Computed values

According to hybrid DFT (HSE06), MgHfTa2O8 in P2 (on the lattice of MgTiTa2O8) has a calculated smallest direct gap of 5.580 eV.
At the PET-OMAD-S+D3(BJ) (machine-learned potential) level, ZrSi7C8 in Pm shows a volume of 10.8 Å³/atom.
At the GFN1-xTB (tight binding) level, TaW6 in I4/mmm (+1.5% biaxial strain in the (001) plane, other dimensions held) shows an energy relative to the unstrained cell of 15.44 meV/atom and a mean in-plane stress, positive in tension of 9.318 GPa.
According to DFT (LDA), PbSiP2 in P3m1 (at 8 GPa) has a volume of 21.0 Å³/atom.
In the lab, Al0.5In0.5N (alloy, wurtzite, P63mc) shows an optical gap of 2.56 eV (film, sputtered on sapphire, degenerate n-type 10^20-10^21 cm-3, Burstein-Moss shifted). At the HSE06@PBE level, InAlN2 in P3m1 (+1.5% uniaxial strain along [0001]) shows a calculated smallest direct gap of 1.190 eV.
At the PET-OMat-S (machine-learned potential) level, dimanganese silicate in Fd-3m (remark: not the ground state; without LO-TO splitting) shows a top optical phonon of 782 cm-1.
At the PW91 level, tetragonal hafnium(IV) oxide shows a lowest optical phonon at the zone centre (negative if imaginary) of 27.63 cm⁻¹.
In experiments on unstrained GeO2 (P42/mnm), a = 4.407, c = 2.862 Å (powder). In experiments on unstrained GeO2 (tetragonal, P42/mnm), the density is 6.239 g/cm³ (298 K). At the DFT-PBEsol level, rutile GeO2 in P42/mnm (+2.4% biaxial strain in the (001) plane) shows a lattice constant a of 4.532 Å, a lattice constant c of 2.848 Å, a density of 5.940 g/cm³, a mean distance to the nearest neighbour of 1.881 Å, a shortest distance from O to its first shell of neighbours of 1.881 Å and a longest distance from O to its first shell of neighbours of 1.976 Å.
At the PET-OMAD-S (machine-learned potential) level, 21R-carborundum shows an energy relative to the P63mc structure of -1.02 meV/atom.
At the HSE06@PBE level, a nanosheet of Sb2SeTe2 (+0.5% uniaxial strain along a shortest lattice vector) (remark: doubtful) shows an ionization energy of 5.53 eV.
According to DFT (r2SCAN), HfN in P63/mmc has a density of states within about 0.2 eV of the Fermi level of 0.235 states/eV per atom.
According to MACE-MPA-0 (machine-learned potential), GaAlP2 in R3m has a volume of 20.8 Å³/atom.